DFT results

TaNb4B6 [Amm2] by DFT-r2SCAN → formation energy -0.85 eV per atom
Ta2N [P-31m, #162] by r2SCAN+rVV10 → formation energy -1.09 eV per atom [measured: formation enthalpy = -0.9352 eV/atom (298.15 K, combustion bomb calorimetry)]
Sc5HfC4 [C2/m] by DFT-r2SCAN → formation energy -0.68 eV per atom
Mg2CaAs2 [P-3m1, #164] by DFT-r2SCAN → formation energy -1.14 eV per atom